DFT results

According to r²SCAN+rVV10, Co$_4$Ni$_3$Cu (Pmmm) has a net moment of 1.19 μB/atom. According to r²SCAN, Ag$_5$In$_3$Bi$_4$ (Pmm2) (remark: doubtful: it includes the strain energy of another functional's geometry) has an energy of formation of 0.11 eV/atom. As measured, unstrained Si3N4 (P63/m) has a volume of 10.40 Å³/atom (295 K, diffraction). At the PET-OMat-S+D3(BJ) (machine-learned potential) level, β-Si$_3$N$_4$ (P6$_3$/m) (under biaxial strain of -2% in the (10-10) plane) shows a volume of 10.2 Å³/atom. At the LDA level, GeBi4Te7 (P-3m1) shows a volume of 31.5 Å³/atom. At the r²SCAN+rVV10 level, WMoS$_2$Te$_2$ (P-6m2) shows a bulk modulus of 47 GPa. According to AM05, BePbSSe (R3m) (remark: doubtful: it relaxed to a cell whose proportions differ from the given one's by over 8%) has a hole mass (harmonic mean over directions) of 0.512 m_e. According to PBEsol+D3(BJ), GeC (P6$_3$/mmc) has a density of states within about 0.2 eV of the Fermi level of 0.250 states/eV per atom and a mean Fermi velocity of 6.826 10⁵ m/s. At the PET-OMat-S (machine-learned potential) level, Ge3Si7 (R3m) (-1.5% biaxial strain in the (0001) plane) shows a volume of 20.8 Å³/atom. At the GGA-PBEsol level, TaNbO$_5$ (P2/m) (remark: doubtful) shows a hole mass (harmonic mean over directions) of 2.098 m_e. According to GGA-PBEsol, Ga$_5$AlP$_4$As$_2$ (Cm) has a lattice constant a of 16.99 Å, a lattice constant b of 3.899 Å, a lattice constant c of 7.802 Å, a density of 4.288 g/cm³, a mean distance to the nearest neighbour of 2.371 Å and a β of the conventional cell of 103.3 °. According to GGA-PBEsol, BaCaTi$_2$O$_6$ (P4/mmm) (P4/mmm chemical order, 67% hetero-pairs) has a volume of 12.0 Å³/atom. According to PET-MAD-S 1.6 (machine-learned potential), ReSTe (F-43m) has a shear modulus (Hill average) of 41.47 GPa, a Young's modulus (Hill average) of 105.8 GPa, an elastic constant C11 of 122.9 GPa, an elastic constant C12 of 56.51 GPa, an elastic constant C44 of 48.14 GPa and a Poisson's ratio (Hill average) of 0.276.